Calculated properties

compound	space group	system	measured	functional	theoretical band-gap energy [eV]
NiAl	P213	-	NiAl (CsCl structure, Pm-3m): band gap 0 eV (metallic, no gap)	HSE	0.0
orthorhombic InSb	Cmcm, orthorhombic	-1% biaxial strain in the (010) plane	unstrained InSb (sphalerite, F-43m): band gap 0.18 eV (at Γ)	r²SCAN	0.0
Na4GaCl5	C2/m	-	-	HSE	4.7
tetragonal Ag₅SbO₄Te	P4/nmm, tetragonal	-	-	HSE	0.8
SrRh4P3	P4/mmm	+1.2% shear strain between [110] and [001]	-	PBEsol+DMFT	0.0
tetragonal TaPbNO₂	P4mm, tetragonal	on the lattice of CaTaNO2	-	GGA-PBEsol	0.7
HfTi4S10	P-3m1	+3% biaxial strain in the (0001) plane	-	SCAN	0.3
orthorhombic B₆NP₅	Pmm2, orthorhombic	+1.5% biaxial strain in the (001) plane	-	DFT-LDA	0.8
monoclinic AgCr₃Se₈	C2/m, monoclinic	spins alternating (010) planes	-	HSE	0.0
rhombohedral Ga₂Al₂BP₅	R3m, rhombohedral	R3m order with 0% unlike pairs	-	GW (G0W0 from r2SCAN)	1.6
orthorhombic Ge₂HfSiO₈	Pmmm, orthorhombic	-	-	DD-r2SCANH	4.5
monoclinic Mg₂Sr₃P₄	C2/m, monoclinic	-	-	HSE	0.5
bismuthinite (Bi₂S₃)	-	-3% uniaxial strain along [001], other dimensions held	unstrained Bi2S3 (orthorhombic, Pnma): band gap 1.3 eV	M06	2.7
tetragonal PbHf₂	I4/mcm, tetragonal	-	-	HSE	0.0
hexagonal AuTa₄C₂As	P-6m2, hexagonal	+1.6% biaxial strain in the (0001) plane, other dimensions held	-	TM	0.0
orthorhombic NiPt₂Ti₂ZrGe₃	Imm2, orthorhombic	-	-	r²SCAN	0.9